{"compound": "Ac₃Pt", "space_group": "P3̄m1, trigonal", "method": "GGA-PBEsol", "E_form [eV/atom]": -0.5}
{"compound": "Y₃CS₂", "space_group": "P3̄m1, trigonal", "method": "GGA-PBEsol", "E_form [eV/atom]": -1.6}
{"compound": "K₂PdBi", "space_group": "Cmcm, orthorhombic", "method": "r2SCAN+rVV10", "E_form [eV/atom]": -0.3}
{"compound": "RhSn₂", "space_group": "Fm3̄m, cubic", "method": "r²SCAN", "E_form [eV/atom]": -0.4}
{"compound": "Cu₂GeS₄", "space_group": "P3̄m1, trigonal", "method": "GGA-PBEsol", "E_form [eV/atom]": -0.3}
{"compound": "SbTe2", "space_group": "P-3m1", "method": "vdW-DF3-opt2", "E_form [eV/atom]": 0.0}
{"compound": "CsBe₄(BO₃)₃", "space_group": "Pnma, orthorhombic", "method": "r²SCAN", "E_form [eV/atom]": -2.8}
{"compound": "CaIn2O4", "space_group": "R-3m", "method": "r²SCAN", "E_form [eV/atom]": -2.1}
{"compound": "Cu₂Th₃P₂O₄", "space_group": "I4/mmm, tetragonal", "method": "r²SCAN", "E_form [eV/atom]": -2.7}
{"compound": "CrB-type HfAl", "space_group": "Cmcm, orthorhombic", "method": "r²SCAN", "E_form [eV/atom]": -0.5, "experimental value": "formation enthalpy = -79.79 kJ/mol (direct synthesis calorimetry)"}
{"compound": "ScNiP", "space_group": "F4̄3m, cubic", "method": "r2SCAN+rVV10", "E_form [eV/atom]": -1.1}
{"compound": "Y₃Pd₂Pt₄In₃", "space_group": "I4/mmm, tetragonal", "method": "r²SCAN", "E_form [eV/atom]": -1.0}
{"compound": "Ac₃ZrSb₃Te₂", "space_group": "P6₃/mcm, hexagonal", "method": "r2SCAN+rVV10", "E_form [eV/atom]": -1.4}
{"compound": "Pd₂Bi₂Sb", "space_group": "R3m, rhombohedral", "method": "r²SCAN", "E_form [eV/atom]": -0.3}
{"compound": "NbRh₂B₂", "space_group": "P4/mbm, tetragonal", "method": "r²SCAN", "E_form [eV/atom]": -0.1}
{"compound": "BaCuIn₆", "space_group": "P4/mmm, tetragonal", "method": "r²SCAN", "E_form [eV/atom]": -0.3}